Formula & Symmetry & Case & Functional & Remark & Result & lab value \\
\hline
Rh4Hf3Te4 & P-43m & interstitial He & r2SCAN meta-GGA & - & Δμ$_{tot}$ of the cell upon incorporation of a single He atom 0.00 μ_B & - \\
Pt3Ag & R-3m & - & r2SCAN meta-GGA & - & compression modulus 221 GPa & - \\
Zr$_2$W$_3$Re intermetallic & Pmma & (110)-oriented surface & r2SCAN meta-GGA & - & E$_{vac}$ − E$_F$ 3.90 eV & - \\
cobalt fluoride Co$_2$F$_5$ & C2/c & - & r2SCAN+U & - & average volume per atom 12.0 Å³ per atom & - \\
thallium molybdenum sulfide TlMoS$_2$ & P6$_3$/mmc & - & r2SCAN+rVV10 & - & formation energy -0.70 eV atom⁻¹ & - \\
titanium oxide TiO$_2$ & Pbcn & - & r2SCAN, over all directions & - & average electron effective mass 1.79 m₀ & TiO2 (anatase, I41/amd): electron mass 1 m_e (approximate) \\
Sr2CaF6 & Immm & - & r2SCAN+U, scaled to measurement & - & E$_{em}$(Mn²⁺) from r²SCAN+U 2.37 eV & - \\
palladium sulfide PdS$_2$ & P$\bar{1}$ & - & HSE06 hybrid DFT & - & theoretical lowest direct bandgap 2.10 eV & - \\
titanium platinum carbide Ti$_3$Pt$_2$C$_2$ & R$\bar{3}$m & - & r2SCAN meta-GGA & - & compression modulus 219 GPa & - \\
Si$_3$O$_3$N$_2$ & Cmc2$_1$ & interstitial He (He$_\text{i}$) & r2SCAN meta-GGA & - & E$_b$ of one added He atom -0.61 eV; volume change on inserting one He atom 1.6 Å3; Δμ$_{tot}$ of the cell upon incorporation of a single He atom 0.00 μ_B & - \\
barium lanthanum oxide BaLa$_2$O$_2$ & I4/mmm & (001)-oriented surface & r2SCAN+rVV10 & - & surface energy per unit area 0.46 J/m^2 & - \\
Er$_6$Cu$_2$Al intermetallic & Immm & (211)-oriented surface & r2SCAN meta-GGA & - & surface energy per unit area 1.29 J/m^2 & - \\
lithium vanadium oxide LiV$_3$O$_4$ & R$\bar{3}$m & - & r2SCAN meta-GGA & - & compression modulus 153 GPa & - \\
Ca2CdO3 & Fddd & (103) surface & r2SCAN meta-GGA & - & surface energy per unit area 0.77 J/m^2 & - \\
2H-TaTe$_2$ & - & - & r2SCAN+rVV10 & - & highest magnetic moment on any atom 0.45 μ_B; magnetization 0.00 T; magnetic energy difference ΔE = E$_{other}$ − E$_{FM}$ (lowest-energy other order) -12 meV per magnetic atom & - \\
KLiPt4Al8 & R-3m & - & r2SCAN meta-GGA & - & net spin moment 0.00 Bohr magnetons per atom & - \\
barium ruthenium oxide BaRuO$_3$ & Pn$\bar{3}$ & - & r2SCAN meta-GGA & - & theoretical bandgap energy 0.00 eV & - \\
S$_4$O$_{11}$ & P2$_1$ & - & r2SCAN meta-GGA & - & density 2.20 g/cc; ΔE vs. competing phases 6 meV atom⁻¹; cohesive energy (E$_{coh}$) 3.97 eV atom⁻¹ & - \\
Ni$_3$InGa$_3$ intermetallic & P$\bar{3}$m1 & (0001)-oriented surface, no spin & r2SCAN meta-GGA & - & surface energy per unit area 0.47 J/m^2 & - \\
Ti$_3$BN & C2/m & - & r2SCAN meta-GGA & - & average volume per atom 11.6 Å³ per atom & - \\
francium lithium bismuth telluride Fr$_2$Li$_{11}$Bi$_3$Te$_2$ & R3m & - & r2SCAN+D4 & - & density 4.65 g/cc; ΔE vs. competing phases 69 meV atom⁻¹; DOS at E$_F$ 0.03 per eV per atom & - \\
NiPt6Al & P4/mmm & (112) surface & r2SCAN meta-GGA & on (112), O next to Al, H to Pt & energy barrier for H$_2$O dissociation from the molecularly adsorbed state (r²SCAN) 0.40 eV; energy of the H$_2$O dissociation transition state with the r2SCAN functional -0.29 eV & - \\
Ag$_2$HgGeTe$_2$S$_2$ & C2 & - & r2SCAN+rVV10 & - & compression modulus 42 GPa & - \\
hafnium nickel zinc phosphide Hf$_2$Ni$_8$ZnP & Pmmm & - & DFT (PBEsol) & - & net spin moment 0.00 Bohr magnetons per atom & - \\
magnesium cobalt oxide MgCoO$_3$ & P$\bar{1}$ & - & r2SCAN+U & - & net spin moment 0.00 Bohr magnetons per atom & - \\
strontium tin arsenide SrSnAs & P4/nmm & - & DFT (PBEsol) & - & theoretical bandgap energy 0.00 eV & - \\
cesium hafnium nitride CsHf$_4$N$_5$ & R$\bar{3}$m & - & r2SCAN meta-GGA & - & formation energy -1.62 eV atom⁻¹ & - \\
strontium zirconium nitride SrZr$_2$N$_3$ & P6$_3$/mmc & - & r2SCAN meta-GGA & - & density 6.25 g/cc; ΔE vs. competing phases 114 meV atom⁻¹; cohesive energy (E$_{coh}$) 6.18 eV atom⁻¹; DOS at E$_F$ 0.29 per eV per atom & - \\
Ba$_7$Ca$_8$Ni(O$_2$)$_{16}$ & P1 & - & PBE0 & - & formation energy -1.83 eV atom⁻¹ & - \\
MgTe & Pm-3n & - & r2SCAN meta-GGA & - & average volume per atom 41.8 Å³ per atom & MgTe (P63mc): volume 33.00 Å³/atom (diffraction) \\
Ti$_3$Ge$_7$WTcF$_{32}$ & Cm & - & r2SCAN+U+rVV10 & the magnetic order is undecided & net spin moment 0.07 Bohr magnetons per atom & - \\
Li2ZnMo2O8 & R3 & - & r2SCAN+U & - & formation energy -2.04 eV atom⁻¹ & - \\